Computed values

1. rock-salt europium monoselenide: revPBE total magnetic moment per atom 3.5 μB/atom; vs experimental value: saturation moment per atom = 3.35 μB (0 K)
2. A15 Ti<sub>3</sub>Ir: r2SCAN total magnetic moment per atom 0.1 μB/atom
3. orthorhombic samarium orthochromite: B3LYP (remark: in its own antiferromagnetic order; 4f moments left out) total magnetic moment per atom 0.0 μB/atom
4. lacunar spinel AlV<sub>4</sub>S<sub>8</sub> (space group F-43m): B3LYP total magnetic moment per atom 0.5 μB/atom
5. monoclinic K<sub>3</sub>GdF<sub>6</sub> (space group P2<sub>1</sub>/c): PBE0 total magnetic moment per atom 0.7 μB/atom
6. CuFeSe2 (space group P-42m): BLYP (remark: in its own antiferromagnetic order) total magnetic moment per atom 0.0 μB/atom
7. spinel CuRh<sub>2</sub>S<sub>4</sub>: LDA total magnetic moment per atom 0.0 μB/atom
8. α-lithium ferrophosphate: LDA (remark: in its own antiferromagnetic order) total magnetic moment per atom 0.0 μB/atom; vs experimental value: saturation moment per atom = 0.6286 μB (orthorhombic olivine, single crystal, in a saturating field, 5 K, pulsed-field magnetization)
9. manganese(II) aluminate spinel (space group Fd-3m): rev-vdW-DF2 (remark: in its own antiferromagnetic order) total magnetic moment per atom 0.0 μB/atom
10. LiCrGe<sub>2</sub>O<sub>6</sub> pyroxene: PBE (remark: in its own antiferromagnetic order) total magnetic moment per atom 0.0 μB/atom
11. hexagonal Co<sub>2</sub>Al<sub>5</sub> (space group P6<sub>3</sub>/mmc): r2SCAN0 total magnetic moment per atom 0.0 μB/atom
12. PbTaSe2 (space group P-6m2): r2SCAN total magnetic moment per atom 0.0 μB/atom
13. Heusler Co<sub>2</sub>TiSn (space group Fm-3m): r2SCANh total magnetic moment per atom 0.5 μB/atom; vs experimental value: saturation moment per atom = 0.5 μB (L2_1 Heusler)
14. kagome metal CsTi<sub>3</sub>Bi<sub>5</sub>: vdW-DF-cx total magnetic moment per atom 0.0 μB/atom
15. cubic GaV<sub>4</sub>Se<sub>8</sub>: PBE total magnetic moment per atom 0.4 μB/atom; vs experimental value: GaV4Se8 (rhombohedral lacunar spinel, R3m): saturation moment per atom = 0.06462 μB (single crystal, in a saturating field, SQUID magnetometry)
16. tetragonal Cr<sub>5</sub>Si<sub>3</sub> (space group I4/mcm): HSE06+D3 total magnetic moment per atom 0.1 μB/atom